Computed values

- Heusler Co2MnGe, Ga substituting for Ge (GaGe), 1 in 8: r2SCAN meta-GGA a-axis lattice constant 5.683 angstrom, mean dopant–neighbour distance over the 8 closest atoms 2.480 angstrom, relative change in volume per atom -0.106 %
- MoPd5Ag2 (I4/mmm): r2SCAN meta-GGA a-axis lattice constant 3.960 angstrom, lattice constant c 15.77 angstrom, density 11.33 g cm⁻³, avg. NN distance r_NN 2.734 angstrom, average nearest-neighbor distance around Ag (CN = 12) 2.853 angstrom
- AlRu2Si (P4/mmm, #123), Ir substituting for Ru (IrRu), 1 in 16: r2SCAN meta-GGA a-axis lattice constant 2.935 angstrom, lattice constant c 5.909 angstrom, mean dopant–neighbour distance over the 14 closest atoms 2.725 angstrom, relative change in volume per atom 0.100 %
- Ti10Ge7 (P-31m), Mn substituting for Ti (site 2 of 3), 1 in 20: r2SCAN meta-GGA a-axis lattice constant 7.661 angstrom, lattice constant c 5.306 angstrom, mean dopant–neighbour distance over the 8 closest atoms 2.694 angstrom, relative change in volume per atom -0.372 %
- Ni4Co2FeMn (P4/mmm, #123), Ir substituting for Co (IrCo) (next to 4 Mn and 8 Ni), 1 in 8: DFT (PBEsol) a-axis lattice constant 3.480 angstrom, lattice constant c 7.134 angstrom, mean dopant–neighbour distance over the 12 closest atoms 2.523 angstrom, relative change in volume per atom 1.390 %
- LaBa5O6 (C2/m, #12): r2SCAN meta-GGA a-axis lattice constant 6.699 angstrom, lattice parameter b 11.60 angstrom, lattice constant c 6.678 angstrom
- Au2AgIn2Sn (P-4m2): r2SCAN meta-GGA a-axis lattice constant 4.670 angstrom, lattice constant c 6.373 angstrom
- MnBa2Te3 (Pnma, #62): r2SCAN meta-GGA (remark: not the ground state) a-axis lattice constant 9.804 angstrom, lattice parameter b 4.777 angstrom, lattice constant c 19.10 angstrom; vs experiment: a = 9.72, b = 4.73, c = 18.98 Å (diffraction, on the paper's own axes)
- Ti4Hf3N7 (I4mm, #107), Zr substituting for Ti (ZrTi) (site 4 of 4), 25% Zr: r2SCAN meta-GGA a-axis lattice constant 3.137 angstrom, lattice constant c 30.95 angstrom, mean dopant–neighbour distance over the 6 closest atoms 2.261 angstrom, relative change in volume per atom 3.308 %
- NiPd2Co (Cmmm, #65): DFT (PBEsol) a-axis lattice constant 5.307 angstrom, lattice parameter b 7.212 angstrom, lattice constant c 2.647 angstrom
- AlZn2PdPt2Ti3 (Amm2, #38): r2SCAN meta-GGA a-axis lattice constant 2.823 angstrom, lattice parameter b 12.89 angstrom, lattice constant c 7.419 angstrom, density 9.813 g cm⁻³, avg. NN distance r_NN 2.639 angstrom, shortest interatomic contact 2.552 angstrom
- Cu5HfSc4 (P4/mmm, #123): r2SCAN meta-GGA a-axis lattice constant 3.225 angstrom, lattice constant c 16.30 angstrom, density 6.626 g cm⁻³, avg. NN distance r_NN 2.788 angstrom, shortest interatomic contact 2.759 angstrom